Simulation summary

| compound | symmetry | functional | volume [Å^3/atom] | lab value |
|---|---|---|---|---|
| CdSe₂Zn | R3m, no. 160 | MACE-MPA-0 (machine-learned potential) | 27 | - |
| zinc-blende indium phosphide | - | PBE+D3(BJ) | 25 | volume = 25.27 Å³/atom (diffraction) |
| W3Mo2Si10 | Fmmm | MACE-MPA-0 (machine-learned potential) | 14 | - |
| CMoNZr | P3m1, no. 156 | DFT-LDA | 11 | - |
| Mg2GeSiO6 | R3 | DFT (PBE) | 10 | - |
| O₄SnTi | P6₃mc, no. 186 | DFT-LDA | 26 | - |
| AgAuO₈Re₂ | I4̄, no. 82 | MACE-MPA-0 (machine-learned potential) | 16 | - |
| Cs4IrCuC4 | P-3m1 | DFT (PBEsol) | 28 | - |
| BaCa₂F₆ | P3̄m1, no. 164 | DFT (PBEsol) | 15 | - |
| H₃NSe₆Sr₂ | P6̄2m, no. 189 | r2SCAN meta-GGA | 22 | - |
| AlInN₂ | R3m, no. 160 | DFT (PBEsol) | 13 | - |
| PtSbSr | P6̄m2, no. 187 | DFT (PBEsol) | 26 | - |
| PbAl2O4 | Ama2 | r2SCAN meta-GGA | 14 | volume = 14.14 Å³/atom (diffraction) |
| CuNa₂O₂ | Immm, no. 71 | PET-OMat-S (machine-learned potential) | 14 | - |
| Ba2CeSnO6 | P4/mmm | DFT (PBEsol) | 16 | - |
| FePt | R3̄m, no. 166 | PET-OMat-S (machine-learned potential) | 14 | FePt (P4/mmm): volume = 13.80 Å³/atom (diffraction) |
| As₃GaIn₄P₂ | R3m, no. 160 | PET-OMat-S (machine-learned potential) | 27 | - |
| AgAuLi₂O₂ | Fmmm, no. 69 | DFT (PBEsol) | 13 | - |
| Br₂CsLi | P4/nmm, no. 129 | DFT (PBEsol) | 32 | - |
| CdO | Fm-3m | DFT (PBEsol) | 13 | volume = 12.94 Å³/atom (diffraction) |
| GaInS₂ | Pmn2₁, no. 31 | DFT (PBEsol) | 21 | - |
| Al₃GaZr₄ | Pmmm, no. 47 | MACE-MPA-0 (machine-learned potential) | 19 | - |
| ScTaGa2As2 | F222 | DFT (PBEsol) | 17 | - |
| α-titanium | - | MEAM (force field) | 17 | volume = 17.64 Å³/atom (diffraction) |
| rutile germanium dioxide | - | DFT (PBE) | 10 | volume = 9.23 Å³/atom (diffraction) |
| Al₂GaIn | Pm, no. 6 | r2SCAN meta-GGA | 19 | - |
| Hg₃S₄Se₂Zn₃ | P1, no. 1 | PET-OMAD-S (machine-learned potential) | 23 | - |
| NbO₅Ta | P2/m, no. 10 | PET-OMat-S (machine-learned potential) | 14 | - |
| MoSTe₃W | Cm, no. 8 | PET-OMat-S+D3(BJ) (machine-learned potential) | 23 | - |
| Ge4SSeTe2 | Cm | DFT (PBEsol) | 23 | - |
| AlGa₃O₆ | R3, no. 146 | DFT (PBEsol) | 9 | - |
| zinc-blende beryllium sulfide | F4̄3m, no. 216 | r2SCAN meta-GGA | 14 | - |